First-principles data

We ran DFT-r2SCAN on Y4Hf3O12 (P-1) and found that its energy of formation is -3.88 eV/atom.
When Tl2GeTe5 (P4/mbm) is calculated with r2SCAN+rVV10, the density is 7.19 g/cm³, the energy above competing phases is -3 meV/atom and the cohesive energy is 2.85 eV/atom. Experimentally, Tl2GeTe5 (P4/mbm) has a density of 7.34 g/cm³ (tetragonal, X-ray density).
When rhombohedral YOF (R-3m) is calculated with DFT-r2SCAN, the volume is 13.1 Å³/atom. Experimentally, it has a volume of 13.10 Å³/atom (diffraction).
When CsCl-type CoGa (gap: HSE06) is calculated with r2SCAN, with independent particles, the thickness for an optical density of 3 at 193 nm is 33 nm, the film's refractive index n at 193 nm is 3.05 and the film's extinction coefficient k at 193 nm is 2.99.